Simulation summary

compound	space group	theory	result	experiment
Cs2HfF6 (caesium hexafluorohafnate)	P-3m1, #164	r2SCAN+D4	lattice constant a 6.363 Å; lattice constant c 4.962 Å	a = 6.39, c = 5 Å (diffraction)
Ir2Lu	Fd-3m, #227	revPBE+D3	lattice constant a 7.422 Å	a = 7.46 Å (diffraction)